Computed values

We ran GFN1-xTB (tight binding) on GaAs (gallium arsenide) (P63/mmc, No. 194) and found that its modulus of rigidity (Hill average) is 16.98 GPa, its isotropic Young's modulus in the Voigt–Reuss–Hill (VRH) scheme is 46.88 GPa, its total energy per atom referenced to the wurtzite (B4) structure is 250.4 meV per atom, its Poisson's ratio νH in the Hill approximation is 0.380, its aggregate compressional wave velocity VP is 3.808 km/s and its polycrystalline shear wave velocity is 1.673 km/s. In the lab, GaAs (F-43m) shows a shear modulus of 46.6 GPa, a Young's modulus of 117 GPa, a Poisson's ratio of 0.24, a longitudinal speed of sound of 5150 m/s and a transverse speed of sound of 3.35 km/s (single crystal, 300 K, piezoelectrically active shear mode). We ran PET-OMat-S (machine-learned potential) on Cd3S2Te (P3m1) and found that its modulus of rigidity (Hill average) is 14.07 GPa, its isotropic Young's modulus in the Voigt–Reuss–Hill (VRH) scheme is 38.21 GPa, its C11 is 67.58 GPa, its C12 is 33.29 GPa, its C13 is 30.98 GPa and its C33 is 77.99 GPa. We ran PET-OMat-S (machine-learned potential) on NbTaB2 (Cc, No. 9) and found that its modulus of rigidity (Hill average) is 200.3 GPa, its isotropic Young's modulus in the Voigt–Reuss–Hill (VRH) scheme is 481.3 GPa, its highest zone-center phonon frequency of the computed cell is 630.6 1/cm and its configurational energy (Amm2 ordering taken as zero) is 1.109 meV per atom. When BiLi (P4/mmm, No. 123) is calculated with PET-MAD-S 1.6 (machine-learned potential), the modulus of rigidity (Hill average) is 11.64 GPa, the isotropic Young's modulus in the Voigt–Reuss–Hill (VRH) scheme is 31.56 GPa, the C11 is 90.42 GPa, the C12 is 19.26 GPa, the C13 is 19.82 GPa and the C33 is 45.19 GPa. When MgAl2O4 (magnesium aluminate) (Imma, No. 74) is calculated with DFT (PBEsol), the modulus of rigidity (Hill average) is 119.4 GPa and the isotropic Young's modulus in the Voigt–Reuss–Hill (VRH) scheme is 299.3 GPa. Experimentally, MgAl2O4 (spinel, Fd-3m) has a shear modulus of 108.3 GPa (298 K) and a Young's modulus of 237.9 GPa (ceramic, about 5% porosity). We ran MACE-MPA-0 (machine-learned potential) on PtIr3Ge2Si2 (Amm2) and found that its modulus of rigidity (Hill average) is 62.64 GPa, its isotropic Young's modulus in the Voigt–Reuss–Hill (VRH) scheme is 168.9 GPa, its Poisson's ratio νH in the Hill approximation is 0.348, its aggregate compressional wave velocity VP is 4.395 km/s, its polycrystalline shear wave velocity is 2.123 km/s and its ΘD (elastic) is 291.1 K. We ran PET-MAD-S 1.6 (machine-learned potential) on Cs2PbF6 (Fm-3m) (on the lattice of Cs2GeF6) and found that its modulus of rigidity (Hill average) is 15.44 GPa, its isotropic Young's modulus in the Voigt–Reuss–Hill (VRH) scheme is 37.80 GPa, its C11 is 40.90 GPa, its C12 is 13.80 GPa, its C44 is 16.85 GPa and its Poisson's ratio νH in the Hill approximation is 0.224. When γ-TiAl (P4/mmm) is calculated with PET-OMat-S (machine-learned potential), the modulus of rigidity (Hill average) is 62.21 GPa, the isotropic Young's modulus in the Voigt–Reuss–Hill (VRH) scheme is 157.2 GPa, the Poisson's ratio νH in the Hill approximation is 0.264, the aggregate compressional wave velocity VP is 7.118 km/s, the polycrystalline shear wave velocity is 4.031 km/s and the ΘD (elastic) is 527.1 K. Experiment gives TiAl (γ, P4/mmm) a shear modulus of 75.7 GPa (298 K), a Young's modulus of 170 GPa (298 K, approximate) and a Poisson's ratio of 0.238. When Al5GaP3As3 (P3m1, No. 156) is calculated with PET-OMat-S (machine-learned potential), the modulus of rigidity (Hill average) is 42.73 GPa, the isotropic Young's modulus in the Voigt–Reuss–Hill (VRH) scheme is 107.3 GPa, the C11 is 135.2 GPa, the C12 is 49.87 GPa, the C13 is 33.55 GPa and the C33 is 153.0 GPa. We ran PET-MAD-S 1.6+D3(BJ) (machine-learned potential) on In4As3Sb (Amm2) and found that its modulus of rigidity (Hill average) is 21.98 GPa, its isotropic Young's modulus in the Voigt–Reuss–Hill (VRH) scheme is 57.97 GPa, its Poisson's ratio νH in the Hill approximation is 0.319, its Vickers hardness HV from an empirical formula is 3.319 GPa, its aggregate compressional wave velocity VP is 3.818 km/s and its polycrystalline shear wave velocity is 1.970 km/s. We ran MACE-MPA-0 (machine-learned potential) on Zn5HgS5Te (P3m1, No. 156) and found that its modulus of rigidity (Hill average) is 19.39 GPa, its isotropic Young's modulus in the Voigt–Reuss–Hill (VRH) scheme is 52.43 GPa, its C11 is 84.55 GPa, its C12 is 43.64 GPa, its C13 is 40.86 GPa and its C33 is 115.3 GPa. When wurtzite aluminum arsenide is calculated with GFN1-xTB (tight binding), the modulus of rigidity (Hill average) is 27.42 GPa, the isotropic Young's modulus in the Voigt–Reuss–Hill (VRH) scheme is 72.36 GPa, the total energy with respect to the Pa-3 structure is -17.77 meV per atom, the Poisson's ratio νH in the Hill approximation is 0.320, the Vickers hardness HV from an empirical formula is 4.140 GPa and the aggregate compressional wave velocity VP is 5.150 km/s. When AlAs (F-43m) is measured, the shear modulus is 42.4 GPa, the Young's modulus is 116 GPa, the microindentation hardness is 4.8 GPa and the longitudinal speed of sound is 5.7 km/s (approximate, derived from GaAs/AlAs superlattice line frequencies with elastic model, along growth axis, Raman folded acoustic phonons). When AlAs (zincblende, F-43m) is measured, the Poisson's ratio is 0.3. When SnIn3Cu2Ag2 (Pmm2, No. 25) is calculated with PET-OMat-S (machine-learned potential), the modulus of rigidity (Hill average) is 9.65 GPa and the isotropic Young's modulus in the Voigt–Reuss–Hill (VRH) scheme is 27.37 GPa. We ran MACE-MPA-0 (machine-learned potential) on MoSb (Pm-3m) and found that its modulus of rigidity (Hill average) is 83.19 GPa, its isotropic Young's modulus in the Voigt–Reuss–Hill (VRH) scheme is 214.6 GPa, its C11 is 312.7 GPa, its C12 is 98.84 GPa, its C44 is 70.29 GPa and its Poisson's ratio νH in the Hill approximation is 0.290. We ran EAM (force field) on Ni3Pd (P4/mmm, No. 123) and found that its modulus of rigidity (Hill average) is 60.15 GPa, its isotropic Young's modulus in the Voigt–Reuss–Hill (VRH) scheme is 159.8 GPa, its C11 is 259.3 GPa, its C12 is 81.28 GPa, its C13 is 133.0 GPa and its C33 is 185.0 GPa. When w-boron nitride is calculated with DFT (PBE), the modulus of rigidity (Hill average) is 383.1 GPa, the isotropic Young's modulus in the Voigt–Reuss–Hill (VRH) scheme is 856.4 GPa, the C11 is 926.6 GPa, the C12 is 129.3 GPa and the C13 is 58.46 GPa. Measurements on BN (cubic, F-43m) find a shear modulus of 405 GPa (polycrystal, 298 K). Measurements on BN (phase not stated) find a Young's modulus of 83 GPa (ceramic, hot-pressed, 5% porosity). When wurtzite InP (P63mc) is calculated with DFT (PBEsol), the modulus of rigidity (Hill average) is 31.82 GPa, the isotropic Young's modulus in the Voigt–Reuss–Hill (VRH) scheme is 82.40 GPa, the C11 is 113.0 GPa, the C12 is 49.29 GPa and the C13 is 36.89 GPa. In experiments on InP (F-43m), the shear modulus is 34.3 GPa (isotropic average of measured elastic constants) and the Young's modulus is 89 GPa. When In4Pt (Im-3m, No. 229) is calculated with DFT (PBEsol), the modulus of rigidity (Hill average) is 31.94 GPa, the isotropic Young's modulus in the Voigt–Reuss–Hill (VRH) scheme is 83.17 GPa, the C11 is 105.6 GPa, the C12 is 52.15 GPa, the C44 is 35.98 GPa and the Drude plasma energy ħω_p averaged over directions is 7.581 eV. We ran SevenNet-l3i5 (machine-learned potential) on Co6NbAl (P4/mmm, No. 123) and found that its modulus of rigidity (Hill average) is 68.06 GPa, its isotropic Young's modulus in the Voigt–Reuss–Hill (VRH) scheme is 182.7 GPa, its C11 is 240.5 GPa, its C12 is 157.3 GPa, its C13 is 174.7 GPa and its C33 is 243.1 GPa. We ran DFT (PBEsol) on Ga2MgGeN4 (Pmm2, No. 25) and found that its modulus of rigidity (Hill average) is 89.35 GPa and its isotropic Young's modulus in the Voigt–Reuss–Hill (VRH) scheme is 227.0 GPa. When In4PAsSb2 (P1) is calculated with PET-OMat-S (machine-learned potential), the modulus of rigidity (Hill average) is 22.21 GPa and the isotropic Young's modulus in the Voigt–Reuss–Hill (VRH) scheme is 56.90 GPa. We ran MACE-MPA-0 (machine-learned potential) on Fe3Co2 (C2/m, No. 12) and found that its modulus of rigidity (Hill average) is 92.18 GPa, its isotropic Young's modulus in the Voigt–Reuss–Hill (VRH) scheme is 240.9 GPa, its Poisson's ratio νH in the Hill approximation is 0.307, its aggregate compressional wave velocity VP is 6.385 km/s, its polycrystalline shear wave velocity is 3.372 km/s and its ΘD (elastic) is 494.5 K. When Cu5Ni3 (Cm, No. 8) is calculated with MACE-MPA-0 (machine-learned potential), the modulus of rigidity (Hill average) is 60.93 GPa and the isotropic Young's modulus in the Voigt–Reuss–Hill (VRH) scheme is 161.0 GPa. When B2NP (P-6m2, No. 187) is calculated with rev-vdW-DF2, the modulus of rigidity (Hill average) is 42.92 GPa, the isotropic Young's modulus in the Voigt–Reuss–Hill (VRH) scheme is 111.0 GPa, the C11 is 433.5 GPa, the C12 is 227.1 GPa, the C13 is 0.05 GPa and the C33 is 31.59 GPa.